Simulation summary

Within DFT (PBE), cubic NiMnF6 (space group Fm-3m, cubic) is found to have a B0 of 92 GPa. Within r2SCAN meta-GGA, cubic V3AlN (space group Pm-3m, cubic) is found to have a B0 of 168 GPa. Rb2TlSb (space group Fm-3m) was studied in r2SCAN+rVV10, where its B0 equals 18 GPa. tetragonal GdYb2Mg2 (space group I4/mmm, tetragonal) was studied in DFT (PBE), where its B0 equals 28 GPa. V3B (space group Pm-3n) was studied in r2SCAN meta-GGA, where its B0 equals 209 GPa. orthorhombic ScAlSi (space group Cmcm, orthorhombic) was studied in DFT (PBE), where its B0 equals 97 GPa. orthorhombic TaMoC (space group P21212, orthorhombic) (no spin) was studied in r2SCAN meta-GGA, where its B0 equals 297 GPa. Within r2SCAN+rVV10, MgPt(CN)6 (space group Fm-3m) is found to have a B0 of 51 GPa. Within r2SCAN meta-GGA, Li7Cd4Al2P7 (space group P1) is found to have a B0 of 60 GPa. Within r2SCAN meta-GGA, Heusler Co2FeGa is found to have a B0 of 203 GPa. Within r2SCAN meta-GGA, CdPd3S4 (space group Pm-3n) is found to have a B0 of 113 GPa. orthorhombic CaMgAg (space group Pnma, orthorhombic) was studied in DFT (PBE), where its B0 equals 39 GPa. orthorhombic Re2Ni2Os (space group Ama2, orthorhombic) was studied in r2SCAN meta-GGA, where its B0 equals 340 GPa. Within r2SCAN+rVV10, Pd2HgSb2 (space group P21/m) (no spin) is found to have a B0 of 80 GPa. Within r2SCAN meta-GGA, Cs2AgSbBr6 double perovskite is found to have a B0 of 25 GPa. Within r2SCAN meta-GGA, YbZrO3 (space group R-3) is found to have a B0 of 147 GPa. Within r2SCAN meta-GGA, hexagonal TaB4 (space group P63/mmc, hexagonal) is found to have a B0 of 268 GPa. orthorhombic V2Be3Si (space group Cmcm, orthorhombic) was studied in r2SCAN meta-GGA, where its B0 equals 186 GPa. Within r2SCAN meta-GGA, ScF3 (space group P6/mmm) is found to have a B0 of 72 GPa. In the lab, ScF3 (Pm-3m) shows a bulk modulus of 60 GPa (powder, high-pressure diffraction in silicone oil). cubic Ni3SiH (space group Pm-3m, cubic) was studied in r2SCAN meta-GGA, where its B0 equals 229 GPa. tetragonal Ti2Os4GeAs (space group P4/mmm, tetragonal) was studied in r2SCAN meta-GGA, where its B0 equals 252 GPa. Within r2SCAN meta-GGA, L10 MnPd (space group P4/mmm, tetragonal) is found to have a B0 of 143 GPa. Within r2SCAN meta-GGA, rhombohedral Ca2PbSnO6 (space group R3, rhombohedral) (no spin) is found to have a B0 of 127 GPa. orthorhombic Eu2BeSi3 (space group Imm2, orthorhombic) was studied in r2SCAN meta-GGA, where its B0 equals 73 GPa.